Simulation summary

intermetallic Mn₃Pt₅ (P4/mmm) by DFT (PBEsol) (remark: not the ground state) => volume per atom 14 A^3/atom
Zr2WCo3AlGe2 (Pm) by DFT (PBEsol) => volume per atom 14 A^3/atom
Cu₄P₃S₄ (P1̄) by r2SCAN meta-GGA => volume per atom 18 A^3/atom
Cs₂O₆PtTe (P3̄m1) by HSE06 hybrid DFT => volume per atom 20 A^3/atom
indium nitride (InN) (P4₂/mnm), -1.5% (001) biaxial strain by GFN1-xTB (tight binding) => volume per atom 18 A^3/atom [experimental value: unstrained InN (P63mc): volume 15.39 Å³/atom (diffraction)]
Ag₁₅Cl₃P₄S₁₆ (I4̄3d), -1.5% (110) biaxial strain by DFT (PBEsol) (remark: doubtful: the cells may differ in a second way, such as a distortion that only some of them made, so their differences needn't come from the stated change) => volume per atom 21 A^3/atom [experimental value: unstrained Ag15Cl3P4S16 (I-43d): volume 21.49 Å³/atom (diffraction)]
CCuN (P6mm), -1.2% (112̄0) biaxial strain by r2SCAN meta-GGA => volume per atom 15 A^3/atom
FeSbTe (P2₁/c), under uniaxial strain of +1.5% in the [100] direction by r2SCAN meta-GGA => volume per atom 21 A^3/atom
intermetallic TaPd₂Ni (I4/mmm) by HSE06 hybrid DFT => volume per atom 14 A^3/atom
CsGeSb (P63mc) by PBEsol+D3(BJ) => volume per atom 33 A^3/atom
calcium nickel oxide (Ca₂Ni₂O₅) (P4/mmm) by r2SCAN meta-GGA => volume per atom 11 A^3/atom
rubidium potassium copper phosphide (RbK₂Cu₃P₂) (R3̄m), under uniaxial strain of +0.75% in the [112̄0] direction by DFT (PBEsol) => volume per atom 23 A^3/atom
MnPd2Ni6 (C2/m) by PET-OMat-S (machine-learned potential) => volume per atom 12 A^3/atom
intermetallic Mn₃Sn (P6₃/mmc) by DFT-LDA => volume per atom 13 A^3/atom
manganese cobalt germanide (Mn₂Co₃Ge) (P3̄m1), 6 GPa by r2SCAN meta-GGA => volume per atom 11 A^3/atom
tantalum cobalt nickel silicide (Ta₃CoNi₂Si₃) (P3m1) by DFT (PBEsol) => volume per atom 15 A^3/atom